PET-MAD-S 1.6+D3(BJ) (machine-learned potential) gives ordered Mg<sub>0.5</sub>Zn<sub>0.5</sub>O (space group Cm, No. 8) (-1% (001) biaxial strain) an energy relative to the unstrained cell of 1.561 meV/atom and a mean in-plane stress, positive in tension of -2.150 GPa.
DFT (LDA) gives YNbO<sub>4</sub> (yttrium niobate) (space group P-4m2, No. 115) (at 15 GPa) a volume of 10.4 Å³/atom. When YNbO4 (C2/c) at ambient pressure is measured, the volume is 12.36 Å³/atom (diffraction).
DFT-PBEsol predicts that ZrHf3C3Sn (space group P3m1) (at 6 GPa) has a volume of 16.4 Å³/atom.
PBE+D3(BJ) gives ReSSe (space group R3m, No. 160) a volume of 17.9 Å³/atom.
MACE-MPA-0 (machine-learned potential) gives Nb<sub>2</sub>Se<sub>5</sub> (space group Pmm2, No. 25) a lowest optical phonon at the zone centre (negative if imaginary) of -56.99 cm⁻¹.
PW91 predicts that Pb<sub>3</sub>S<sub>2</sub>Se (space group I4/mmm, No. 139) has a calculated smallest direct gap of 0.382 eV.
DFT (LDA) predicts that ScInN2 (space group P3m1) has a calculated smallest direct gap of 1.491 eV.
GFN1-xTB (tight binding) gives tungstenite (tungsten disulfide) (space group P6<sub>3</sub>/mmc, No. 194) (+3% (0001) biaxial strain) a volume of 17.9 Å³/atom. As measured, unstrained WS2 (P63/mmc) has a volume of 17.68 Å³/atom (diffraction).
DFT-r2SCAN gives a 2D slab of ordered In<sub>0.5</sub>Ga<sub>0.5</sub>Te a mean in-plane Young's modulus of the sheet of 52.02 N/m.
PET-OMat-S (machine-learned potential) predicts that TaHf<sub>2</sub> (space group P-3m1, No. 164) has a volume of 21.0 Å³/atom.
PBE+SOC predicts that RbCuTe (space group P4/nmm) (+0.5% biaxial strain in the (001) plane) has a calculated smallest direct gap of 0.391 eV.
DFT (LDA) predicts that ordered Ge<sub>1.5</sub>Si<sub>1.5</sub>N<sub>4</sub> (space group R3, No. 146) (+0.8% (0001) biaxial strain) has a hole mass (harmonic mean over directions) of 1.379 m_e, an energy relative to the unstrained cell of 1.855 meV/atom and a mean in-plane stress, positive in tension of 4.185 GPa.
DFT-PBEsol predicts that NbHf<sub>2</sub>Se<sub>6</sub> (space group Immm, No. 71) has a calculated band gap of 0.00 eV.
PBE+D3(BJ) predicts that W<sub>3</sub>NbSe<sub>6</sub>Te<sub>2</sub> (space group Pm, No. 6) (uniaxially strained by +0.8% along [010]) (remark: doubtful) has a density of states within about 0.4 eV of the Fermi level of 0.278 states/eV per atom.
DFT-PBE predicts that ordered Ta<sub>0.5</sub>Nb<sub>0.5</sub>C (space group R-3m, No. 166) has a volume of 11.3 Å³/atom.
DFT (LDA) predicts that InTe (indium monotelluride) (space group P-6m2, No. 187) (remark: without LO-TO splitting) has a top optical phonon of 215 cm-1.
DFT-r2SCAN gives AgTh<sub>2</sub> (space group I4/mcm, No. 140) a lowest optical phonon at the zone centre (negative if imaginary) of 52.05 cm⁻¹.
DFT (LDA) predicts that Al<sub>4</sub>ZnCdO<sub>8</sub> (space group F-43m, No. 216) (remark: doubtful) has a hole mass (harmonic mean over directions) of 0.871 m_e.
DFT-PBE predicts that Ta<sub>6</sub>CN<sub>2</sub> (space group P-31m, No. 162) (P-31m-type order, 33% pairs of dissimilar atoms) has a volume of 13.6 Å³/atom.
PBE0 gives SeS<sub>2</sub> (selenium disulfide) (space group C2, No. 5) (-1% (010) biaxial strain) a calculated band gap of 2.83 eV.
DFT-PBEsol gives Ta<sub>2</sub>TiMgO<sub>8</sub> (space group P2, No. 3) an energy of formation of -2.97 eV/atom.
DFT-HSE06 gives monoclinic nickel diphosphide (remark: doubtful) a calculated smallest direct gap of 1.567 eV. Experimentally, NiP2 (C2/c) has an optical gap of 0.73 eV (298 K).
PBE+D3(BJ) gives GaCuBr<sub>4</sub> (space group C2/m, No. 12) (uniaxially strained by +1% along [010]) (remark: doubtful) a lattice constant a of 12.42 Å and a mean transverse strain of -0.383 %.
DFT (LDA) predicts that ordered Mg<sub>0.5</sub>Cd<sub>0.5</sub>Te (space group P3m1, No. 156) (uniaxially strained by -1.5% along [11-20]) has an energy relative to the unstrained cell of 0.922 meV/atom and a uniaxial stress, positive in tension of -0.580 GPa.
DFT (LDA) gives CsLiMoO<sub>4</sub> (cesium lithium molybdate) (space group I-4, No. 82) an energy of formation of -2.44 eV/atom.
DFT-PBE predicts that ZnBeO<sub>2</sub> (space group P3m1, No. 156) (+0.75% (0001) biaxial strain) has a strain normal to the (0001) plane of -0.388 %.
DFT-PBE predicts that AlNO4 (space group P3221) (remark: doubtful: it includes the strain energy of another functional's geometry) has an energy relative to the P3121 structure of -0.01 meV/atom.
rVV10 gives Sn<sub>4</sub>Li<sub>3</sub>Pt (space group P2/m, No. 10) (in the unit cell of PtCu<sub>3</sub>Sn<sub>4</sub>) a density of states within about 0.2 eV of the Fermi level of 0.369 states/eV per atom.
DFT-PBE predicts that alpha-GeTe (space group R3m) has a shear modulus (Hill average) of 23.88 GPa, a Young's modulus (Hill average) of 57.72 GPa, an elastic constant C11 of 88.05 GPa, an elastic constant C12 of 18.01 GPa and an elastic constant C13 of 18.59 GPa. Experimentally, it has a shear modulus of 20 GPa (resonant ultrasound spectroscopy at room temperature) and a Young's modulus of 50.9 GPa (resonant ultrasound spectroscopy at room temperature).
CHGNet 0.3.0 (machine-learned potential) gives NiIrTi<sub>2</sub>Si<sub>2</sub> (space group Pmn2<sub>1</sub>, No. 31) (+1.5% (100) biaxial strain) an energy relative to the unstrained cell of 2.246 meV/atom and a mean in-plane stress, positive in tension of 1.719 GPa.
AM05 predicts that ordered Mg<sub>0.75</sub>Zn<sub>0.25</sub>O (space group R3m, No. 160) (+2% (0001) biaxial strain, out-of-plane dimension fixed) has a calculated band gap of 2.28 eV.
DFT-r2SCAN gives ordered AlP<sub>0.5</sub>Sb<sub>0.5</sub> (space group R3m, No. 160) (at 6 GPa) (remark: without LO-TO splitting) a top optical phonon of 458 cm-1.